Simulation summary

| Compound | Symmetry | System | Functional | Result | experimental value |
|---|---|---|---|---|---|
| C6H2Cl4 | P21/c | - | rVV10 | mean distance from the Cl site to its first shell of neighbours 1.739 Å | - |
| monoclinic TiCr₃C₂N₂ | C2/m, No. 12 | - | hybrid DFT (HSE06) | formation energy -0.06 eV/atom | - |
| monoclinic Cu₂GeS₃ | - | -2% isotropic strain within the (100) plane | hybrid DFT (HSE06) | volume 18.1 Å³/atom | - |
| ScBN2 | P-6m2 | - | r2SCAN+rVV10 | density 3.421 g/cm³; mean distance to the nearest neighbour 1.833 Å; lattice constant a 3.008 Å; lattice constant c 15.57 Å; mean distance from the Sc site to its 3 nearest neighbours 1.897 Å | - |
| rhombohedral MgSn₂As₂ | R3̄m, No. 166 | - | PET-MAD-S 1.6 (machine-learned potential) | formation energy -0.26 eV/atom | - |
| Zr5Si2C3 | R-3m | on the lattice of Zr5Ga2C3 | hybrid DFT (HSE06) | theoretical band gap 0.00 eV | - |
| NaCl-type GaTe | - | - | DFT (PBEsol) | bulk modulus 56 GPa | GaTe (C2/m): bulk modulus = 30 GPa (lattice constants under pressure) |
| monoclinic Mn₂SiGe | P2₁, No. 4 | +1.6% isotropic strain within the (001) plane | DFT (r2SCAN) | density of states within about 0.2 eV of the Fermi level 0.406 states/eV per atom; spin polarisation near the Fermi level -18.47 %; largest spin moment on one atom 2.531 μB | - |
| tetragonal LuBiK₂F₈ | P4/mmm, No. 123 | - | PBEsol+D3(BJ) | theoretical band gap 3.87 eV | - |
| hexagonal NiAuCo₃In | P6̄m2, No. 187 | - | WC | density of states within about 0.2 eV of the Fermi level 1.279 states/eV per atom; spin polarisation near the Fermi level -68.12 %; largest spin moment on one atom 1.708 μB | - |
| MnP-type MoAs | Pnma, No. 62 | (001) plane strained biaxially by +2%, remaining dimensions unchanged | DFT (r2SCAN) | mean distance to the nearest neighbour 2.556 Å; shortest distance from Mo to its first shell of neighbours 2.556 Å; longest distance from Mo to its first shell of neighbours 2.726 Å | - |
| monoclinic C₈H₁₀P₂ | P2₁/c, No. 14 | - | HSE06+D3(BJ) | theoretical smallest direct gap 4.535 eV | - |